crystal & space group & system & experimental value & method & computed band gap [eV] \\
\hline
InSrGe & Pnma, orthorhombic & uniaxially strained by +3% along [100] & - & PBEsol & 0.00 \\
hexagonal BN & - & pressure: 3 GPa & BN (hexagonal, P63/mmc) at ambient pressure: band gap = 6.4 eV (approximate) & PBE0 & 5.18 \\
CsRb3F2Br2 & I4/mmm & - & - & HSE06@PBE & 5.80 \\
GaCu$_2$ScO$_4$ & P-3m1, trigonal & pressure: 6 GPa & - & r2SCAN & 1.57 \\
NiLiP$_2$O$_7$ & C2, monoclinic & +1.6% (100) biaxial strain & - & HSEsol & 1.23 \\
hcp Ru & P63/mmc & +2% biaxial strain in the (0001) plane & unstrained Ru (P63/mmc): band gap = 0 eV (a metal, no gap) & PBE & 0.00 \\
SnGeBi$_2$Te$_5$ & R3m, rhombohedral & +2.4% (0001) biaxial strain & - & rev-vdW-DF2 & 0.00 \\
tausonite (TiSrO$_3$) & - & pressure: 2 GPa & TiSrO3 (Pm-3m) at ambient pressure: band gap = 3.2 eV (298 K) & PBE & 1.92 \\